compound  symmetry  system  functional  remark  result  experimental value
cubic BSb  F-43m  -  r2SCAN meta-GGA  -  cohesive energy 4.04 eV per atom  -
zircon-type ScPO4  I41/amd  -  revPBE  the highest polar mode's  TO phonon at Γ 1010 cm⁻¹  -
wolframite-type MgMoO4  P2/c  -  revPBE+D3  -  volume 11.0 Å³/atom  MgMoO4 (C2/m): volume = 13.23 Å³/atom (293 K, diffraction)
Nb3Br8  R-3m  -  HSE06 hybrid DFT  in its own antiferromagnetic order  net magnetic moment 0.00 μB/atom  -
orthorhombic YFeO3  Pnma  -  RPBE  without LO-TO splitting  highest zone-center phonon frequency 533 cm-1  -
ferberite (FeO4W)  -  -  vdW-DF-cx  in its own antiferromagnetic order  net magnetic moment 0.00 μB/atom  -
ferrite (Fe)  -  -  AM05  -  elastic constant C33 326 GPa; elastic constant C44 132 GPa; elastic constant C66 132 GPa  C44 = 116 GPa (bcc, 250 K)
NaBaP3O9  P212121  -  optB88-vdW  -  calculated least direct gap 5.50 eV  -
BaAg2SnS4  I222  -  revPBE+D3  -  formation energy -0.80 eV/atom  -
Y5Pb3  P63/mcm  -  revPBE  -  net magnetic moment 0.00 μB/atom  -
KAg2PS4  I-42m  on the r2SCAN structure  HISS  -  calculated least direct gap 3.22 eV  -
hausmannite (Mn3O4)  -  -  r2SCAN+U, harmonic  without LO-TO splitting  highest zone-center phonon frequency 642 cm-1  highest zone-centre phonon = 660 cm⁻¹ (tetragonal spinel, single crystal, 300 K, Raman scattering)
rock salt AgBr  Fm-3m  -  DFT (PBE)  -  volume 24.9 Å³/atom  volume = 24.04 Å³/atom (diffraction)
Al2FeO4 spinel  -  -  r2SCAN meta-GGA  -  volume 9.6 Å³/atom  volume = 9.69 Å³/atom (diffraction)
monoclinic AuCl4Rb  C2/c  -  RPBE  -  volume 38.3 Å³/atom  volume = 29.33 Å³/atom (diffraction)
T′-CuNd2O4  I4/mmm  -  r2SCAN+U  -  formation energy -2.90 eV/atom  -